Computed values

SnFe3Ge2 (P-6m2) (spins alternating (0001) planes) was studied in PBEsol, where its volume equals 15.1 Å³/atom.
AlB2-type HfB₂ (P6/mmm) was studied in PBEsol (remark: without LO-TO splitting), where its highest zone-center phonon frequency equals 823 cm-1.
Within LDA, Sr2ZrRuO6 (I4/m) (+1% uniaxial strain along [100]) is found to have a density of states within about 0.2 eV of the Fermi level of 0.302 states/eV per atom, a spin polarisation near the Fermi level of -75.76 % and a largest spin moment on one atom of 1.312 μB.
zincblende BAs was studied in GFN1-xTB (tight binding), where its Poisson's ratio (Hill average) equals 0.180, its Vickers hardness (empirical estimate) equals 19.43 GPa, its longitudinal speed of sound in a polycrystal equals 7.777 km/s, its transverse speed of sound in a polycrystal equals 4.859 km/s and its elastic Debye temperature equals 676.7 K. Measurements on it find a Poisson's ratio of 0.22 (cubic), a Knoop hardness of 19 GPa and a Debye temperature of 800 K (zincblende).
Within HSE06@PBE, MgHgS₂ (R3m) (-3% biaxial strain in the (0001) plane) is found to have a calculated smallest direct gap of 1.714 eV.
GeSc₂Se₂Te₂ (I-4m2) (+0.8% biaxial strain in the (001) plane) was studied in PBEsol, where its strain normal to the (001) plane equals -0.148 %.
GaSn (P6₃/mmc) was studied in LDA (remark: doubtful: it includes the strain energy of another functional's geometry), where its formation energy equals 0.07 eV/atom.
Within r²SCAN, Ca₂SiO₄ (P-3m1) is found to have a formation energy of -3.23 eV/atom. When Ca2SiO4 (β, P21/c) is measured, the formation enthalpy is -2307.5 kJ/mol.
Within PET-OMat-S (machine-learned potential), Nb₃V₃Ru₂ (R3m) (remark: without LO-TO splitting) is found to have a highest zone-center phonon frequency of 280 cm-1.
cubic AlP (on the lattice of GaP) was studied in PBE, where its calculated smallest direct gap equals 2.913 eV. Experiment gives unstrained AlP (F-43m) a smallest direct gap of 3.62 eV (experimental value from Madelung's handbook).
Within PBEsol, Nb₂TiN₃ (I4/mmm) (on the lattice of Hf2TiN3) is found to have a density of states within about 0.2 eV of the Fermi level of 0.503 states/eV per atom, a Drude plasma energy (mean over directions) of 8.471 eV, a Drude plasma energy (in the basal plane) of 9.068 eV, a Drude plasma energy (along c) of 7.128 eV, a resistivity times mean free path, ρλ (mean over directions) of 5.416 10⁻¹⁶ Ω m² and a resistivity times mean free path, ρλ (in the basal plane) of 4.820 10⁻¹⁶ Ω m².
Within r²SCAN+rVV10, WMo₂VTe₈ (Pm) (-1.2% biaxial strain in the (001) plane) is found to have a volume of 25.1 Å³/atom.
Ag₉InSn₂ (P-6m2) was studied in PBE, where its density of states within about 0.4 eV of the Fermi level equals 0.318 states/eV per atom.
HfSiO₄ (Imm2) was studied in r²SCAN, where its volume equals 23.4 Å³/atom. In experiments on HfSiO4 (I41/amd), the volume is 10.73 Å³/atom (diffraction).
YScN₂ (P4/mmm) (+3.6% shear strain between [001] and [110]) was studied in PBE0, where its calculated smallest direct gap equals 1.621 eV.
Within PBE, ZrHfO₄ (I-4m2) (+3% biaxial strain in the (001) plane) is found to have a calculated smallest direct gap of 4.080 eV.
ScGaAl₂N₄ (Pm) (+0.75% uniaxial strain along [010]) was studied in PBEsol, where its volume equals 11.6 Å³/atom.
tausonite (SrTiO₃) (+1.5% biaxial strain in the (111) plane) was studied in PBEsol, where its energy relative to the unstrained cell equals 5.768 meV/atom and its mean in-plane stress, positive in tension equals 5.383 GPa.
Within PBE+D3(BJ), CuInCl4 (P2/m) is found to have a mean electron effective mass of 0.56 m_e.
Sc2O3 (P-3m1) (+3.6% uniaxial strain along [11-20]) was studied in PBEsol, where its lattice constant a equals 3.330 Å, its lattice constant c equals 5.539 Å, its density equals 4.187 g/cm³, its mean distance to the nearest neighbour equals 2.074 Å, its shortest distance from Sc to its first shell of neighbours equals 2.033 Å and its longest distance from Sc to its first shell of neighbours equals 2.474 Å. Measurements on unstrained Sc2O3 (Ia-3) find a density of 3.88 g/cm³.
Within MACE-MPA-0 (machine-learned potential), Mn₂ZrTiO₆ (R3) (remark: without LO-TO splitting) is found to have a highest zone-center phonon frequency of 715 cm-1.
15R-ZnS was studied in mBJ, where its calculated smallest direct gap equals 3.828 eV. In experiments on ZnS (zincblende, F-43m), the band gap is 3.8 eV (direct).
alpha-Mg3Bi2 (P-3m1) was studied in PBEsol, where its lowest optical phonon at the zone centre (negative if imaginary) equals 54.35 cm⁻¹.
HfMoSi (Pnma) was studied in PBEsol, where its lattice constant a equals 6.902 Å, its lattice constant b equals 3.455 Å, its lattice constant c equals 8.135 Å, its density equals 10.36 g/cm³, its mean distance to the nearest neighbour equals 2.566 Å and its shortest distance from Si to its first shell of neighbours equals 2.494 Å.
Within GFN1-xTB (tight binding), GeSi2 (P-3m1) (+1.2% uniaxial strain along [1-100]) is found to have a hole mass (harmonic mean over directions) of 0.229 m_e, an energy relative to the unstrained cell of 1.114 meV/atom and a uniaxial stress, positive in tension of 1.327 GPa.
Within GFN1-xTB (tight binding), InN (+1.5% shear strain between [11-20] and [0001]) (remark: without LO-TO splitting) is found to have a highest zone-center phonon frequency of 432 cm-1. In experiments on InN (F-43m), the highest zone-centre phonon is 457 cm⁻¹ (film, Raman scattering).
Within PBEsol, Ni₆GaSn (P-6m2) (+3.6% biaxial strain in the (0001) plane, other dimensions held) (remark: doubtful) is found to have a density of states within about 0.2 eV of the Fermi level of 0.862 states/eV per atom.
Within PET-MAD-S 1.6+D3(BJ) (machine-learned potential), Zr4S7Se (P3m1) is found to have a bulk modulus of 39 GPa.
Within PBE, a sheet of CdZnCl4 (+2.4% biaxial strain in its plane) is found to have an energy relative to the unstrained cell of 5.429 meV/atom and a mean in-plane stress, positive in tension of 1.031 N/m.
Within PET-OMat-S (machine-learned potential), CoCuIn₂ (P-6m2) (at 3 GPa) is found to have a volume of 16.6 Å³/atom.
IrCoAl₂ (Fm-3m) was studied in LDA, where its density of states within about 0.2 eV of the Fermi level equals 0.426 states/eV per atom and its mean Fermi velocity equals 3.518 10⁵ m/s.
CdZnS₂ (P3m1) (P3m1 order with 25% unlike pairs) was studied in PET-MAD-S 1.6 (machine-learned potential), where its volume equals 22.4 Å³/atom.